Calculated properties

- ordered Hg0.8Mg0.2Se0.2Te0.8 [I-4], +1.5% uniaxial strain along [110]: DFT (r2SCAN) cell volume per atom 34.0 Å^3/atom
- Ga2AlSb3 [Cm]: WC cell volume per atom 29.3 Å^3/atom
- Cu2Se (copper(I) selenide) [Pn-3m]: DFT (r2SCAN) cell volume per atom 23.1 Å^3/atom; vs lab value: Cu2Se (F-43m): volume = 16.60 Å³/atom (diffraction)
- Mg2GeSiO6 [R3], R3 order with 75% unlike pairs: MACE-MPA-0 (machine-learned potential) cell volume per atom 9.5 Å^3/atom
- WCoPtNi [Pmmm]: DFT-PBEsol cell volume per atom 12.7 Å^3/atom
- ordered Hf0.5Ti0.5FeH [Amm2], -1.6% biaxial strain in the (001) plane: PET-OMat-S (machine-learned potential) cell volume per atom 10.2 Å^3/atom
- PbCdTe2 [P3m1], at 1 GPa: DFT (LDA) cell volume per atom 36.6 Å^3/atom
- ordered Al0.5Ga1.5O3 [Cm]: DFT-PBE cell volume per atom 10.6 Å^3/atom
- luzonite-type In3GaAs4 [P-43m], +3% biaxial strain in the (001) plane: PBE+D3 cell volume per atom 28.1 Å^3/atom
- NbRu3O8 [Cmmm], at 6 GPa: PET-OMat-S (machine-learned potential) cell volume per atom 10.8 Å^3/atom
- Sc2CO [P-6m2]: MACE-MPA-0 (machine-learned potential) cell volume per atom 13.8 Å^3/atom
- ordered AlP0.5As0.5 [R3m], +1.5% uniaxial strain along [0001]: r²SCAN+D4 cell volume per atom 21.6 Å^3/atom
- ordered Sn0.5GeSi1.5N4 [C2/m]: PET-OMat-S (machine-learned potential) cell volume per atom 9.9 Å^3/atom
- ordered HgS0.2Te0.8 [R3m]: DFT-PBEsol cell volume per atom 32.7 Å^3/atom
- ordered Mg0.25Cd0.75Te [Cm], +2.4% biaxial strain in the (010) plane: DFT-PBEsol cell volume per atom 34.6 Å^3/atom
- LiSbS2 [C2/c], -0.5% biaxial strain in the (100) plane: MACE-MPA-0 (machine-learned potential) cell volume per atom 21.4 Å^3/atom
- Ag6NAs [P-6m2]: PET-OMat-S (machine-learned potential) cell volume per atom 17.6 Å^3/atom
- ZrTiO4 [P21/m], at 15 GPa: PET-OMat-S (machine-learned potential) cell volume per atom 10.2 Å^3/atom
- TiTa2NbC4 [P2/m]: DFT-PBE cell volume per atom 11.0 Å^3/atom
- AgO4I [I-42m], -1% biaxial strain in the (001) plane: PBE+D3(BJ) cell volume per atom 16.1 Å^3/atom; vs lab value: unstrained AgO4I (I41/a): volume = 14.51 Å³/atom (diffraction)
- FeSb2 (iron diantimonide) [Pnnm]: PET-OMat-S (machine-learned potential) cell volume per atom 20.4 Å^3/atom; vs lab value: volume = 20.32 Å³/atom (diffraction)
- MgCdZn2Te4 [Cm], +0.75% biaxial strain in the (001) plane: PBE+D3(BJ) cell volume per atom 30.9 Å^3/atom
- SnSi2GeO8 [P-4m2]: DFT (LDA) cell volume per atom 19.8 Å^3/atom
- InGa2N3 [Cm], -3% uniaxial strain along [010]: DFT-PBEsol cell volume per atom 12.4 Å^3/atom